DFT results

compound	system	functional	bulk modulus K [GPa]	experiment
alpha-AlO(OH)	structure relaxed at the r²SCAN level	RPA	145	bulk modulus = 145.3 GPa (ultrasonics by Haussühl)